DFT results

We ran BLYP on Ba4NaSb3O12 [Im-3m, #229] and found that its ΔHf is -2.10 eV atom⁻¹.
As measured, GdScS3 (Pnma) has a volume of 21.24 Å³/atom (diffraction). We ran r2SCANh on GdScS3 [Pnma] and found that its mean atomic volume is 21.6 Å3/atom.
When HgSO4 [Pmn21] is calculated with rVV10, the calculated direct gap Eg^dir is 1.56 eV.
Experimentally, FePS3 (C2/m) has a volume of 19.57 Å³/atom (diffraction). We ran revPBE on FePS3 (iron phosphorus trisulfide) [C2/m, #12] and found that its mean atomic volume is 28.0 Å3/atom.